Cu2GaAlO4 [P-3m1, trigonal] / GW (G0W0@PBE) / computed bandgap energy: 2.54 eV [lab value: CuAl0.5Ga0.5O2 (alloy, R-3m): band gap = 2.84 eV (optical absorption)]
LiLuRhSb [F-43m, cubic], lattice fixed to that of LiScRhSb / HISS / computed bandgap energy: 1.19 eV
Al6N3P2As [Pmm2, orthorhombic], 16 GPa / HSE06 / computed bandgap energy: 0.00 eV
TlCu2BiCl6 [R-3] / HSE06 / computed bandgap energy: 3.42 eV